Within r2SCAN+D3(BJ), Te4TiZr in No. 10 is found to have a shortest distance from Zr to its first shell of neighbours of 2.872 Å and a longest distance from Zr to its first shell of neighbours of 2.881 Å. Within DFT-PBEsol, Mg3O6Y2 in No. 160 (remark: doubtful) is found to have a hole mass (harmonic mean over directions) of 2.142 m_e. FrK2NbO4 in No. 121 ([110], [001] shear strain component = +3%) was studied in DFT-HSE06, where its mean distance to the nearest neighbour equals 2.217 Å, its shortest distance from Nb to its first shell of neighbours equals 1.844 Å and its longest distance from Nb to its first shell of neighbours equals 1.851 Å. La2Nb2O9Si in No. 12 was studied in DFT-r2SCAN (remark: doubtful: it includes the strain energy of another functional's geometry), where its formation energy equals -3.30 eV per atom. BCRu2 in No. 187 was studied in DFT-HSE06 (remark: doubtful: it includes the strain energy of another functional's geometry), where its formation energy equals 0.03 eV per atom. CuGaSiTe4 in No. 82 was studied in PBEsol+D3(BJ), where its theoretical smallest direct gap equals 0.907 eV. Within DFT-r2SCAN, L21 Co2FeSi is found to have a bulk modulus of 226 GPa. In the lab, CLiN (Pnma) shows a volume of 17.69 Å³/atom (diffraction). Within DFT-r2SCAN, CLiN in No. 59 is found to have a volume of 11.9 Å³ per atom.